{"compound": "lutetium oxide fluoride", "space_group": "R-3m", "method": "r2SCAN+rVV10", "volume per atom [Å³ per atom]": 12.2}
{"compound": "LaCO", "space_group": "C2/m", "method": "HSE06", "calculated E_g [eV]": 4.38}
{"compound": "CsLuI2Cl2", "space_group": "Cmcm", "method": "r2SCAN+rVV10", "net magnetization [μ_B/atom]": 0.00}
{"compound": "Rb3LaI2Br4", "space_group": "R-3m", "method": "HSEsol", "calculated E_g [eV]": 4.27}
{"compound": "gallium(I) chloride", "space_group": "Pnma", "method": "r2SCAN+rVV10", "net magnetization [μ_B/atom]": 0.00}
{"compound": "Tl2SrSnS4", "space_group": "P21212", "method": "r2SCAN+rVV10", "volume per atom [Å³ per atom]": 27.3}
{"compound": "Al3MoO6", "space_group": "R-3", "method": "HSE06", "volume per atom [Å³ per atom]": 9.1}
{"compound": "CrVBO7", "space_group": "P21", "method": "PBE", "calculated density [g/cm^3]": 2.34, "energy above the convex hull of competing phases [meV per atom]": 6, "energy of cohesion [eV per atom]": 5.83}
{"compound": "Cu2GaAlSe4", "space_group": "I-4", "method": "r2SCAN", "volume per atom [Å³ per atom]": 21.7}
{"compound": "Ni5Sb", "space_group": "C2/m", "method": "r2SCAN", "remark": "the magnetic order is undecided", "largest local moment [μB]": 0.50, "saturation magnetic polarisation J_s [T]": 0.26, "spin polarization ratio at the Fermi energy (absolute value) [%]": 49, "magnetic energy difference ΔE = E_other − E_FM (lowest-energy other order) [meV per magnetic atom]": 3}
{"compound": "InAl4P5", "space_group": "I-4", "method": "r2SCAN", "formation energy per atom [eV per atom]": -0.67}
{"compound": "NiAs-type BaO", "space_group": "P63/mmc", "method": "r2SCAN", "volume per atom [Å³ per atom]": 20.6}
{"compound": "Li3BeO(PO4)", "space_group": "P21", "method": "r2SCAN", "ion-clamped dielectric constant (r²SCAN)": 2.58}
{"compound": "ZrNI", "space_group": "P21/m", "method": "LDA", "formation energy per atom [eV per atom]": -1.59}
{"compound": "NiVF8", "space_group": "Pc", "method": "r2SCAN+U", "remark": "the magnetic order is undecided", "largest local moment [μB]": 0.96, "saturation magnetic polarisation J_s [T]": 0.09, "magnetic energy difference ΔE = E_other − E_FM (lowest-energy other order) [meV per magnetic atom]": 0.0}
{"compound": "CuCo2O3", "space_group": "P3m1", "method": "HSE06", "calculated E_g [eV]": 2.33}
{"compound": "cubic thallium manganese trichloride", "method": "HSE06+D3", "largest local moment [μB]": 4.46, "saturation magnetic polarisation J_s [T]": 0.00, "magnetic energy difference ΔE = E_other − E_FM (lowest-energy other order) [meV per magnetic atom]": -45, "lab value": "TlMnCl3 (phase not stated): ordered moment = 4.7 μB (for Mn, 77 K)"}
{"compound": "Cs3Sn2I9", "space_group": "P3m1", "method": "r2SCAN+rVV10", "volume per atom [Å³ per atom]": 44.0}
{"compound": "Ni4GeSi3", "space_group": "Pm", "method": "r2SCAN", "formation energy per atom [eV per atom]": -0.41}
{"compound": "MgCo2V2O8", "space_group": "C2/m", "method": "r2SCAN+U", "remark": "the magnetic order is undecided", "largest local moment [μB]": 2.59, "saturation magnetic polarisation J_s [T]": 0.00, "magnetic energy difference ΔE = E_other − E_FM (lowest-energy other order) [meV per magnetic atom]": -1}
{"compound": "Rb2HgNiCl6", "space_group": "Fm-3m", "method": "r2SCAN+rVV10", "calculated density [g/cm^3]": 4.22, "energy of cohesion [eV per atom]": 3.04}
{"compound": "Pb(OH)2", "space_group": "Cc", "method": "r2SCAN+rVV10", "net magnetization [μ_B/atom]": 0.00}
{"compound": "AlSiCN", "space_group": "P3m1", "method": "HSE06", "calculated smallest direct band-gap energy E_g,dir [eV]": 4.92}
{"compound": "LaAgAu", "space_group": "Pnma", "method": "r2SCAN", "bulk elastic modulus [GPa]": 73}
{"compound": "Ca3CoMnO6", "space_group": "C2/c", "method": "r2SCAN+U", "formation energy per atom [eV per atom]": -2.63}
{"compound": "Ho4OsZn3", "space_group": "Cmmm", "method": "r2SCAN", "formation energy per atom [eV per atom]": -0.42}
{"compound": "Rb3AgTe2", "space_group": "R-3c", "method": "HSE06", "calculated E_g [eV]": 2.71}
{"compound": "MgPdAu", "space_group": "Pnma", "method": "r2SCAN", "bulk elastic modulus [GPa]": 123}
{"compound": "magnesium scandium sulfide thiospinel", "method": "PBE", "volume per atom [Å³ per atom]": 21.9, "lab value": "volume = 21.43 Å³/atom (diffraction)"}
{"compound": "LiRu2Sn", "space_group": "Fm-3m", "method": "r2SCAN", "largest local moment [μB]": 0.69, "saturation magnetic polarisation J_s [T]": 0.29, "spin polarization ratio at the Fermi energy (absolute value) [%]": 65, "magnetic energy difference ΔE = E_other − E_FM (lowest-energy other order) [meV per magnetic atom]": 23}
{"compound": "La3RhAu4Zn", "space_group": "Amm2", "method": "r2SCAN", "net magnetization [μ_B/atom]": 0.00}
{"compound": "V3O4", "space_group": "I41md", "system": "transition: Néel", "method": "r2SCAN linear response, Monte Carlo", "AFM transition temperature T_N from linear-response J_ij [K]": 450}